{"compound": "Sc2 Se2 Sn1 Te2", "space_group": "P1", "method": "r2SCAN meta-GGA", "enthalpy of formation [eV/atom]": -1.15}
{"compound": "Pd5 Sr1", "space_group": "F-43m", "method": "MS-PBEl", "atomic volume [Å³ per atom]": 17.9, "experiment": "Pd5 Sr1 (P6/mmm): volume = 18.66 Å³/atom (diffraction)"}
{"compound": "Al1 Mn8", "space_group": "I4/mmm", "method": "GGA-PBEsol", "DOS near EF (about ±0.2 eV) [states/eV per atom]": 1.476, "spin polarization around the Fermi energy [%]": 52.17, "largest local magnetic moment (spin contribution) [μ_B]": 1.319}
{"compound": "Hg1 Ni1 Pt4", "space_group": "P4/mmm", "method": "MGGAC", "DOS near EF (about ±0.2 eV) [states/eV per atom]": 0.559, "largest local magnetic moment (spin contribution) [μ_B]": 1.068}
{"compound": "Ni1 Pd4 Pt5", "space_group": "P4/mmm", "method": "PET-OMat-S (machine-learned potential)", "atomic volume [Å³ per atom]": 15.0}
{"compound": "Ag1 Cu1 Hg1 S4 Zr1", "space_group": "I-4", "method": "PET-OMAD-S (machine-learned potential)", "remark": "without LO-TO splitting", "highest Γ-point phonon frequency [cm-1]": 361}
{"compound": "Ga2 Mg1 Pt4 Zr1", "space_group": "Amm2", "method": "GGA-PBEsol", "calculated Eg [eV]": 0.00}
{"compound": "V12W2SiGe", "space_group": "Fm-3", "method": "vdW-DF2", "DOS near EF (about ±0.4 eV) [states/eV per atom]": 1.087}
{"compound": "C8H16N2O8S2", "space_group": "P-1", "system": "at 6 GPa", "method": "r2SCAN+D3(BJ)", "lowest ω_opt(Γ) (< 0 if imaginary) [cm-1]": 62.25}
{"compound": "BaCa3S4", "space_group": "Cmmm", "system": "P2/m order", "method": "GGA-PBEsol", "ΔE vs. Cmmm order [meV/atom]": 0.000}
{"compound": "C1 Si5", "space_group": "R32", "method": "DFT-LDA", "remark": "doubtful: it includes the strain energy of another functional's geometry", "enthalpy of formation [eV/atom]": 0.24}
{"compound": "ordered Sr2Mg0.5Zn0.5Sb2", "space_group": "Cm", "system": "+1.5% biaxial strain in the (001) plane", "method": "GW (G0W0@PBEsol)", "calculated smallest direct gap [eV]": 1.167}
{"compound": "Br5 Rb1 Zn2", "space_group": "C2", "system": "on the lattice of RbZn2I5", "method": "GGA-PBEsol", "remark": "doubtful", "hole effective mass mh* harmonically averaged over directions [mₑ]": 3.089}
{"compound": "Ag1 Ge2 Ti1", "space_group": "P4/nmm", "method": "HSE06 hybrid DFT", "compression modulus [GPa]": 117}
{"compound": "Ti5Ir6Al", "space_group": "Immm", "method": "MACE-MPA-0 (machine-learned potential)", "compression modulus [GPa]": 240}
{"compound": "Al4 Ba1", "space_group": "I4/mmm", "method": "DFT-LDA", "DOS near EF (about ±0.2 eV) [states/eV per atom]": 0.291}
{"compound": "Li1 Ni2 Pd2 Pt4", "space_group": "Imm2", "method": "r2SCAN+rVV10", "net magnetization [μ_B/atom]": 0.34}
{"compound": "Fe1 Pd8", "space_group": "I4/mmm", "system": "on the lattice of FeAu8", "method": "GGA-PBEsol", "net magnetization [μ_B/atom]": 0.66}
{"compound": "ordered TiS1.5Se0.5", "space_group": "P3m1", "method": "vdW-DF-cx", "DOS near EF (about ±0.2 eV) [states/eV per atom]": 0.547}
{"compound": "Cu3 Fe1 Ta4", "space_group": "P4/mmm", "system": "on the lattice of Zr4FeCu3", "method": "DFT-LDA", "DOS near EF (about ±0.2 eV) [states/eV per atom]": 0.815, "spin polarization around the Fermi energy [%]": 20.55, "largest local magnetic moment (spin contribution) [μ_B]": 1.383}
{"compound": "NpS (neptunium monosulfide)", "space_group": "Pm-3m", "method": "r2SCAN meta-GGA", "atomic volume [Å³ per atom]": 20.8}
{"compound": "Hf2S (dihafnium sulfide)", "space_group": "P63/mmc", "system": "-2.4% uniaxial strain along [1-100], other dimensions held", "method": "HSE12s+SOC", "calculated Eg [eV]": 0.00}
{"compound": "Bi4 Li1 Pt3 Sr2", "space_group": "P-4m2", "method": "HSE06 hybrid DFT", "DOS near EF (about ±0.2 eV) [states/eV per atom]": 0.307}
{"compound": "Cl5 Cs2 O1 Ta1", "space_group": "I4mm", "method": "rSCAN", "hole effective mass mh* harmonically averaged over directions [mₑ]": 2.250}
{"compound": "Au3 Ge1 Na1 Te4", "space_group": "P-43m", "method": "SevenNet-0 (machine-learned potential)", "longitudinal sound velocity vl (polycrystalline) [km s⁻¹]": 2.232, "polycrystalline transverse sound velocity [km s⁻¹]": 0.721, "elastic-constant Debye temperature TD [K]": 75.59}
{"compound": "post-perovskite iron(III) oxide", "space_group": "Cmcm", "method": "rigid-ion Morse (force field)", "atomic volume [Å³ per atom]": 9.0, "experiment": "Fe2O3 (R-3c): volume = 10.06 Å³/atom (diffraction)"}
{"compound": "wurtzite magnesium telluride", "method": "PET-OMat-S+D3(BJ) (machine-learned potential)", "ΔE relative to P-3m1 [meV/atom]": -45.63}
{"compound": "ordered Hf0.75Ti0.25S2", "system": "2D sheet, -3% biaxial strain in its plane", "method": "GGA-PBEsol", "ionisation energy [eV]": 5.83}
{"compound": "Au2 Mg1 Y1", "space_group": "P4/mmm", "method": "HSE06 hybrid DFT", "remark": "without LO-TO splitting", "highest Γ-point phonon frequency [cm-1]": 219}
{"compound": "WSI4", "space_group": "P-1", "method": "r2SCAN+rVV10", "threshold energy for strong absorption (10 per micrometer) [eV]": 0.986, "reflectance (589 nm) [%]": 33.23, "RI at 589 nm": 2.913, "optical constant k at λ = 589 nm": 1.463, "RI at 193 nm": 1.599, "optical constant k at λ = 193 nm": 0.947}
{"compound": "Pt2 Si2 Zn1", "space_group": "C2/m", "method": "GGA-PBEsol", "calculated Eg [eV]": 0.00}
{"compound": "C2H18CdN2O12S2", "space_group": "P-1", "system": "at 1.5 GPa", "method": "HSE06+D3(BJ)", "effective mass of electrons [mₑ]": 0.81}